Calculated properties

Sr₂LiO₂Cl (space group R3̄m, #166) by r²SCAN+U ΔSCF, scaled to measurement → estimated energy of Ce³⁺'s lowest 4f-5d absorption 2.88 eV
Lu₂SrO₄ (space group Pnma, #62) by r²SCAN+U ΔSCF, scaled to measurement → estimated energy of Ce³⁺'s lowest 4f-5d absorption 2.63 eV
Al₅La₉S₂₁ (space group P6₃, #173) by r²SCAN+U ΔSCF, scaled to measurement → estimated energy of Ce³⁺'s lowest 4f-5d absorption 2.79 eV
GdNa₂KBr₆ (space group R3, #146) by PBEsol ΔSCF, scaled to measurement → estimated energy of Ce³⁺'s lowest 4f-5d absorption 3.64 eV